Computed values

With r2SCAN+D3(BJ)-ATM, we obtain for HfSiO$_4$ (space group F-43m) an atomic volume of 22.9 Å3/atom. In the lab, HfSiO4 (I41/amd) shows a volume of 10.73 Å³/atom (diffraction).
With LDA, we obtain for scotlandite (PbSO$_3$) an atomic volume of 13.7 Å3/atom. In the lab, PbSO3 (P21/m) shows a volume of 14.77 Å³/atom (diffraction).
With PET-MAD-S 1.6 (machine-learned potential), we obtain for Ag3AsSe3 (space group R3c) an atomic volume of 24.0 Å3/atom. In the lab, it shows a volume of 23.06 Å³/atom (diffraction).
Calculations on Fe$_3$Co$_2$ (space group I4/mmm) (ε$_{biax}$ = +1.5% in the (001) plane) with MEAM (force field) yield an atomic volume of 11.8 Å3/atom.
Calculations on HfPtSi (space group F-43m) (ε$_{biax}$ = +1% in the (110) plane) with PBE yield an atomic volume of 19.1 Å3/atom. As measured, unstrained HfPtSi (Pnma) has a volume of 15.91 Å³/atom (diffraction).
Calculations on ZrOTe (space group F-43m) with SCAN yield an atomic volume of 21.3 Å3/atom.
Calculations on PtBi$_2$ (space group P-3m1) (initial symmetry C2/m) with PBE yield an atomic volume of 28.6 Å3/atom. In experiments on PtBi2 (Pa-3), the volume is 25.08 Å³/atom (diffraction).
With PBEsol, we obtain for Fe$_4$STe$_3$ (space group Pmm2) (ε$_{biax}$ = +2% in the (100) plane) (remark: doubtful) an atomic volume of 20.7 Å3/atom.
With MACE-MPA-0 (machine-learned potential), we obtain for NiFe (space group R-3m) an atomic volume of 11.5 Å3/atom. In the lab, NiFe (P4/mmm) shows a volume of 11.49 Å³/atom (diffraction).
Calculations on In$_2$PAs (space group P3m1) (ε$_{biax}$ = +2% in the (0001) plane) with PBEsol yield an atomic volume of 27.5 Å3/atom.
Calculations on Ta$_2$Co (space group I4/mcm) with SevenNet-0 (machine-learned potential) yield an atomic volume of 15.6 Å3/atom. Experiment gives it a volume of 15.49 Å³/atom (diffraction).
With PBE, we obtain for alpha-cristobalite SiO$_2$ (space group P4$_1$2$_1$2) (-1% uniaxial strain parallel to [001]) an atomic volume of 15.2 Å3/atom. Experimentally, unstrained SiO2 (P41212) has a volume of 14.36 Å³/atom (301 K, diffraction).